First-principles data

β-brass (CuZn), under biaxial strain of -1.2% in the (110) plane
functional: SevenNet-l3i5 (machine-learned potential)
atomic volume: 12.8 Å³ per atom
expt.: unstrained CuZn (Pm-3m): volume 12.77 Å³/atom (diffraction)

Ga₅AlN₅P (P3m1)
functional: PET-OMAD-S (machine-learned potential)
atomic volume: 12.4 Å³ per atom

B₂NP (Cmm2)
functional: r2SCAN+D3(BJ)
atomic volume: 12.9 Å³ per atom

Ba₂ZrSnO₆ (Fm-3m), under 6 GPa
functional: rigid-ion Morse (force field)
atomic volume: 13.9 Å³ per atom

rutile TiO₂ (P4₂/mnm), under biaxial strain of -1.5% in the (100) plane
functional: rigid-ion Morse (force field)
atomic volume: 10.3 Å³ per atom
expt.: unstrained TiO2 (P42/mnm): volume 10.40 Å³/atom (diffraction)

CaHfMoO6 (P312)
functional: PET-OMat-S (machine-learned potential)
atomic volume: 13.7 Å³ per atom

VRh₂Sn (I4/mmm)
functional: PET-OMat-S (machine-learned potential)
atomic volume: 15.4 Å³ per atom
expt.: volume 15.04 Å³/atom (diffraction)

Ge₂Si (I4/mmm)
functional: AM05
atomic volume: 17.2 Å³ per atom

AuCuCd₂Pb₂ (F222), +1.5% [001] uniaxial strain
functional: PBE
atomic volume: 23.3 Å³ per atom

TaWMo₂C₄ (P-6m2)
functional: PET-MAD-S 1.6 (machine-learned potential)
atomic volume: 12.3 Å³ per atom

Ga5AlN6 (R3), -0.5% uniaxial strain along [0001]
functional: PET-OMat-S (machine-learned potential)
atomic volume: 11.5 Å³ per atom

PdNi3GeSi3 (Pm), +2% biaxial strain in the (100) plane
functional: SCAN
atomic volume: 13.1 Å³ per atom

Mg₃Ag₁₃ (P4mm)
functional: PBEsol
atomic volume: 16.8 Å³ per atom

Sn₂Si₃C₅ (Cm), -1.2% [010] uniaxial strain
functional: MACE-MPA-0 (machine-learned potential)
atomic volume: 12.5 Å³ per atom

HfZr₂TiO₈ (P-4m2), under 4 GPa
functional: MACE-MPA-0 (machine-learned potential)
atomic volume: 11.0 Å³ per atom

RbAu (Pm-3m)
functional: PBE
atomic volume: 36.9 Å³ per atom
expt.: volume 34.41 Å³/atom (293 K, diffraction)